Simulation summary

At the r²SCAN+rVV10 level, RbBe2(BO3)F2 [R32] shows a formation energy per atom of -3.07 eV per atom. According to DFT-r2SCAN, Cd₃Ni₂Dy₂ [Cmmm] has a B0 of 71 GPa. At the Boltzmann equation in r²SCAN, with In's mass set to 27 level, spinel zinc indate [Fd3̄m] (temperature: 300, mass of: In, mass: 27.0) shows a relative coherence contribution to the lattice thermal conductivity at 300 K (BTE, r2SCAN, one element's mass changed) of 4.58 %, a 4-phonon to total scattering rate ratio τ_4ph⁻¹/τ_tot⁻¹ for heat-carrying modes with one element's mass rescaled (phonon BTE, r2SCAN, 300 K) of 4.9 %, a mean free path Λ50 at which the normalized cumulative κ_lat reaches 0.5 (r²SCAN BTE, one element's mass modified, T = 300 K) of 90.2 nm, a BTE-calculated LTC along the a axis at 300 K using r2SCAN with one element assigned a different mass of 19.02 W m⁻¹ K⁻¹, a κL along b at 300 K (r2SCAN, phonon BTE, modified mass for one element) of 19.02 W m⁻¹ K⁻¹ and a lattice thermal conductivity along the c axis at 300 K (BTE, r2SCAN, one element's mass modified) of 19.02 W m⁻¹ K⁻¹. At the r²SCAN+rVV10 level, TlPb2Se3 [Immm] shows a G of 19 GPa and an E-modulus of 50 GPa. At the DD-RSH-CAM with spin-orbit coupling level, GaMg₂AgTe₄ [I4̄2m] shows an offset of the lowest direct gap above the band gap calculated with DD-RSH-CAM of 0.00 eV. At the DFT-r2SCAN level, Pd₄Sc₅Si₆ [Immm] shows an atomic volume of 16.6 Å³/atom. In the lab, it shows a volume of 16.50 Å³/atom (293 K, diffraction). At the r²SCAN+rVV10 level, Sn₂Rh₂Sr [P4/nmm] shows a net spin moment of 0.00 μ_B/atom. According to r²SCAN+rVV10, Sr2AsBr [R-3m] has a density of 4.21 g/cm3, an energy above the convex hull of competing phases of -37 meV per atom and a crystal binding energy relative to isolated atoms of 3.96 eV per atom. At the Boltzmann equation in the hybrid HSE06, with O's mass set to 127.6 level, CuTmO₂ [R3̄m] (temperature: 300, grain: 20, mass of: O, mass: 127.6) shows a HSE06 mean phonon thermal conductivity κph from the Boltzmann transport equation for 20 nm grains at 300 K with the mass of one atomic species altered of 4.40 W m⁻¹ K⁻¹. According to DFT-r2SCAN, the (02-21) surface of CaTiO3 [R-3c] has a surface energy σ of 1.25 J/m2. At the r²SCANh level, Cu2ZnSiTeSe3 [P1] (remark: without LO-TO splitting) shows a top zone-centre optical mode of 392 cm^-1. According to r²SCANh, Rb2ThMo3O12 [C2/c] has a net spin moment of 0.00 μ_B/atom. According to G₀W₀@r²SCAN, SnP₂S₆ [R3] (start: r²SCAN) has a lowest direct Eg^QP (G0W0 from r2SCAN) of 2.67 eV and a G₀W₀/r²SCAN gap difference Eg(direct) − Eg(fundamental) of 0.24 eV. At the r²SCAN+rVV10 level, ThBa₂Se₄ [Pbam] shows a net spin moment of 0.00 μ_B/atom. According to DFT-r2SCAN, MoWZr [Imma] has a net spin moment of 0.00 μ_B/atom. According to DFT-r2SCAN, the (111̄) surface plane of Al₃YN₄ [Cm] has a surface energy σ of 1.44 J/m2.